Computed values

CuCoGeSi [No. 26], uniaxial strain ∥ [010]: +1.2% by DFT (PBEsol) => a-axis length 3.392 Å, b lattice parameter 5.799 Å, c 5.280 Å, density 7.136 g/cm3, mean NN distance 2.309 Å, shortest bond length from Ge to its first coordination sphere 2.336 Å
Na2K2OBr2 [No. 139] by DFT (PBEsol) => a-axis length 5.161 Å, c 14.42 Å, density 2.594 g/cm3, mean NN distance 2.487 Å
BiLiO3 [No. 167], at 2 GPa by DFT (PBEsol) => a-axis length 5.368 Å, c 14.12 Å, density 7.459 g/cm3, mean NN distance 1.933 Å, shortest bond length from Bi to its first coordination sphere 2.102 Å, maximum distance from Bi to its first-shell neighbors 2.102 Å
Co4Nb9Ge [No. 140] by DFT (PBE) => a-axis length 13.21 Å, c 5.062 Å; vs experiment: a = 13.278, c = 5.042 Å (diffraction)
Y3C2Br [No. 164], (0001) biaxial strain, ε = -0.75% by DFT-LDA => a-axis length 3.590 Å, c 9.833 Å, density 5.609 g/cm3, mean NN distance 2.511 Å, shortest bond length from Br to its first coordination sphere 3.048 Å, maximum distance from Br to its first-shell neighbors 3.048 Å
Al2InScO6 [No. 164], uniaxial strain ∥ [11-20]: -2% by DFT (PBEsol) => a-axis length 3.241 Å, c 11.76 Å, density 4.872 g/cm3, mean NN distance 1.921 Å, shortest bond length from Al to its first coordination sphere 1.855 Å, maximum distance from Al to its first-shell neighbors 1.893 Å
SrPbTi2O6 [P4/mmm], +0.75% biaxial strain in the (001) plane by DFT (r2SCAN) => a-axis length 3.955 Å, c 7.817 Å, density 6.608 g/cm3, mean NN distance 2.126 Å, shortest bond length from Sr to its first coordination sphere 2.755 Å, maximum distance from Sr to its first-shell neighbors 2.797 Å
rhombohedral BiAlO3 [R3c] by PBE+D3(BJ) => a-axis length 5.378 Å, c 13.27 Å, density 8.508 g/cm3, mean NN distance 1.981 Å; vs experiment: a = 5.375, c = 13.391 Å (powder), density 8.201 g/cm³ (perovskite, from unit-cell volume)
ThAs2 [P4/nmm] by DFT (r2SCAN) => a-axis length 4.106 Å, c 8.624 Å, density 8.721 g/cm3, mean NN distance 2.959 Å; vs experiment: a = 4.09, c = 8.57 Å (Fe2As type)
ordered SnS1.75Se0.25 [No. 8], uniaxial strain ∥ [001]: -1% by PBE+D3(BJ) => a-axis length 13.32 Å, b lattice parameter 3.699 Å, c 12.64 Å, density 4.717 g/cm3, mean NN distance 2.581 Å, shortest bond length from Se to its first coordination sphere 2.686 Å
SmSI-type HfNCl by PBE+D3(BJ) => a-axis length 3.574 Å, c 27.67 Å, density 7.420 g/cm3, mean NN distance 2.321 Å, shortest bond length from Hf to its first coordination sphere 2.111 Å, maximum distance from Hf to its first-shell neighbors 2.165 Å; vs experiment: a = 3.58, c = 27.71 Å (beta (SmSI-type), hexagonal setting, powder XRD)
PdTiSi2 [No. 11], (100) biaxial strain, ε = +0.8% by DFT (PBE) => a-axis length 4.871 Å, b lattice parameter 3.573 Å, c 7.037 Å, density 5.718 g/cm3, mean NN distance 2.440 Å, shortest bond length from Ti to its first coordination sphere 2.573 Å